Simulation summary

According to DFT-PBE, Eu₃SeF₄ (R-3m) has a magnetic moment of 2.6 μB/atom.

According to DFT-PBE, Co₅Ti₃B₂ (P4/mbm) has a ρ of 7.03 g/cm³, a formation energy ΔE_cp relative to the most competing phases of -31 meV per atom, an atomisation energy per atom of 5.91 eV/atom and a N(E_F) of 0.64 per eV per atom.

At the DFT (r2SCAN) level, AgFeNa₂As₂ (P-4m2) shows a magnetic moment of 0.0 μB/atom.

At the DFT (r2SCAN) level, FeGdSi (P4/nmm) shows a computed bandgap of 0.0 eV.

According to hybrid DFT (HSE06), Au₂NaKO₄ (P2/m) has a computed smallest direct gap of 3.39 eV.

At the r2SCAN+U fit to orders, Monte Carlo level, Mn₂F₅ (C2/m) shows a T_N (fit to magnetic configurations) of 262 K. In the lab, Mn2F5 (phase not stated) shows a Néel temperature of 54 K (magnetic measurements).

At the DFT-PBE level, Ga₂PbO₄ (Ama2) shows a formation energy per atom of -1.6 eV/atom.

At the DFT (r2SCAN) level, UGd₂O₅ (R-3m) shows a maximum local magnetic moment of 6.84 μ_B, a μ_0M of 0.00 T and an energy gain of the FM state over the most stable alternative spin configuration of -7 meV per magnetic atom.

According to r2SCAN+U, Cr₁₂BeGeO₂₁ (R-3) has a magnetic moment of 0.0 μB/atom.

At the hybrid DFT (HSE06) level, SrLuAgTe3 (Cmcm) shows a computed bandgap of 1.5 eV.

According to r2SCAN+rVV10, AgSbI₆ (P-31c) has a formation energy per atom of -0.1 eV/atom.

At the hybrid DFT (HSE06) level, V₃Cr₂Se₆ (P-31m) shows a computed bandgap of 0.5 eV.

At the hybrid DFT (HSE06) level, rubidium iodide (RbI) (F-43m) shows a computed smallest direct gap of 4.83 eV. In experiments on RbI (rocksalt, Fm-3m), the band gap is 6.1 eV.

At the r2SCAN+rVV10 level, Rh₃Mn₄Te₄ (P-43m) shows a maximum local magnetic moment of 4.13 μ_B, a μ_0M of 0.90 T, a spin polarization ratio at the Fermi energy (absolute value) of 81 % and an energy gain of the FM state over the most stable alternative spin configuration of 64.4 meV per magnetic atom.

According to DFT (r2SCAN), HgEu (Pm-3m) has a shear modulus of elasticity of 22.4 GPa and a Young's modulus of elasticity of 57 GPa.

At the DFT (r2SCAN) level, Al₉Co₂Sr (P6/mmm) shows a magnetic moment of 0.0 μB/atom.

According to r2SCAN+rVV10, K₂SiAs₂ (Ibam) has a B of 26 GPa, a shear modulus of elasticity of 12 GPa and a Young's modulus of elasticity of 31 GPa.

According to DFT (r2SCAN), GaB2AsO6 (C2) has an atomic volume of 13 A^3/atom.

According to DFT (r2SCAN), BiCdNi₄ (F-43m) has an atomic volume of 14 A^3/atom.

According to DFT (r2SCAN), CoAlSi (P4/nmm) has a maximum local magnetic moment of 0.59 μ_B, a μ_0M of 0.00 T, a spin polarization ratio at the Fermi energy (absolute value) of 0.0 % and an energy gain of the FM state over the most stable alternative spin configuration of -2 meV per magnetic atom.

At the r2SCAN+U+rVV10 level, FeRb₂I₄ (P2₁) shows a maximum local magnetic moment of 3.58 μ_B, a μ_0M of 0.00 T and an energy gain of the FM state over the most stable alternative spin configuration of -1 meV per magnetic atom.

At the r2SCAN+U level, Rb3CoF6 (C2/m) shows a computed bandgap of 2.5 eV.

According to DFT (r2SCAN), TlAg₂C₃N₃ (Cm) has an atomic volume of 20 A^3/atom.

According to DFT (r2SCAN), FeCu₄LiO₈ (P2/m) has a magnetic moment of 0.0 μB/atom.

At the DFT (r2SCAN) level, AgMg₂ (I4/mmm) shows a ρ of 4.48 g/cm³, a formation energy ΔE_cp relative to the most competing phases of 7 meV per atom, an atomisation energy per atom of 2.25 eV/atom and a N(E_F) of 0.25 per eV per atom.

According to DFT (r2SCAN), TaV3Ru2B4 (Amm2) has a magnetic moment of 0.2 μB/atom.

At the DFT-PBEsol level, InAg₂Li₄ (Fmm2) shows a magnetic moment of 0.0 μB/atom.

At the DFT (r2SCAN) level, GdCOB (Ca₄GdO(BO₃)₃) (Cm) shows a maximum local magnetic moment of 6.84 μ_B, a μ_0M of 0.00 T and an energy gain of the FM state over the most stable alternative spin configuration of -2 meV per magnetic atom.

According to hybrid DFT (HSE06), cadmium chloride (CdCl₂) (R-3m) has a computed bandgap of 4.8 eV. When it is measured, the band gap is 6.4 eV (single crystal, near-normal-incidence reflectance).

At the DFT-PBE level, Bi4Si3O12 (I-43m) shows a ρ of 7.03 g/cm³, a formation energy ΔE_cp relative to the most competing phases of 170 meV per atom and an atomisation energy per atom of 5.06 eV/atom. Experimentally, Bi4Si3O12 (eulytite, I-43d) has a density of 6.76 g/cm³ (calculated from X-ray cell).

According to r2SCAN linear response, Monte Carlo, lithium iron(III) oxide (LiFeO₂) (I-42d) (transition: Néel) has a linear-response Néel temperature T_N of 910 K. When LiFeO2 (β (Q_II), tetragonal) is measured, the Néel temperature is 42 K.

At the r2SCAN+U level, FeNiO₃ (P-1) shows a computed bandgap of 0.4 eV.